Computed values

DFT (PBE) run on B2 nickel monoaluminide [Pm-3m, No. 221] finished: volume = 12.1 Å³ per atom [lab value: volume = 11.96 Å³/atom (diffraction)]